Simulation summary

## TlBSe3 (Cc, no. 9)
r²SCAN+rVV10 results
bulk modulus: 27 GPa

## Ni7Ta (P-6m2, no. 187)
r2SCAN results
net spin moment: 0.00 Bohr magnetons per atom

## Pr2Ni2Sn (Immm), (001) surface
r2SCAN results
non-dissociative N2 adsorption energy with the r2SCAN functional: -0.59 eV

## Zn4CdS5 (R3m, no. 160), neutral V_Zn center, Zn-rich
r2SCAN results
defect formation energy: 4.21 eV

## CaSn3Te4 (R-3m)
r²SCAN+rVV10 results
net spin moment: 0.00 Bohr magnetons per atom

## cubic perovskite ZrBaO3
HSE06 results
computed electronic band gap: 4.69 eV
observed: band gap 5.0 eV (perovskite, powder, optical spectroscopy)

## AgPt5Sc6 (Immm, no. 71)
r2SCAN results
net spin moment: 0.00 Bohr magnetons per atom

## MoMnO4 (P-1, no. 2)
r²SCAN+U results
formation energy per atom: -2.05 eV atom⁻¹
observed: MoMnO4 (monoclinic, C2/m): formation enthalpy -1191.6 kJ/mol (298 K)

## spinel Mg2GeO4
PBE0 results
net spin moment: 0.00 Bohr magnetons per atom

## Pt3Pr2 (Cmce, no. 64), (111) slab
r2SCAN results
surface energy γ: 1.23 J/m2

## Cs3GeSe3 (C2/m)
an optimally tuned hybrid with spin-orbit coupling results
computed electronic band gap: 3.36 eV

## GaInCu2S4 (I-4, no. 82), elements: metals
HSE06 results
minimum site-exchange energy of two unlike atoms: 0.08 eV

## HfCuTlS3 (Cmcm, no. 63)
HSE06 results
net spin moment: 0.00 Bohr magnetons per atom

## LaSn2 (Cmmm), (010) surface
RPBE results
DFT-RPBE adsorption energy E_ads of H: 0.34 eV
OH adsorption energy (RPBE): -0.86 eV
RPBE adsorption energy difference ΔE_H − ΔE_OH: 1.19 eV

## Nb2Mn2Zn2O9 (P-3c1, no. 165)
HSE06 results
computed electronic band gap: 3.02 eV

## CuCa16Si7O32 (P1, no. 1)
r2SCAN results
remark: the magnetic order is undecided
largest atom-resolved magnetic moment: 1.02 μB
saturation magnetic polarisation J_s: 0.05 T
energy gain of the FM state over the most stable alternative spin configuration: 0.0 meV per magnetic atom

## ThCr2Si2-type Pd2BaAs2
r2SCAN results
formation energy per atom: -0.83 eV atom⁻¹

## Ba3In2O5Te (P4/mmm), (001) surface
r2SCAN results
surface energy γ: 0.51 J/m2

## zircon-type VScO4
derived from a search for surface states (r²SCAN) results
bulk bandgap retention at the surface with a semilocal functional: 91 %

## CoZrBC (P4/nmm, no. 129), (001) slab
r2SCAN results
surface energy γ: 1.95 J/m2

## NbTiSbO6 (Cc, no. 9), (100) slab
r2SCAN results
surface energy γ: 0.64 J/m2

## AuLa3O (Pnma, no. 62)
r2SCAN results
D_calc: 8.19 g/cm³
energy relative to competing phases: 17 meV atom⁻¹
cohesive energy E_c: 5.20 eV atom⁻¹
electronic density of states at the Fermi level N(E_F): 0.60 per eV per atom

## BiPtPd2 (Pmma, no. 51), H_i center
r2SCAN results
binding energy of an extra hydrogen atom to the host lattice: -0.07 eV
change in cell volume induced by one extra hydrogen atom: 5.4 Å^3
change in total magnetic moment of the cell on adding one H atom: 0.00 μB

## Co7Hf4Ge6 (Im-3m, no. 229)
r2SCAN results
atomic volume: 14.0 Å³ per atom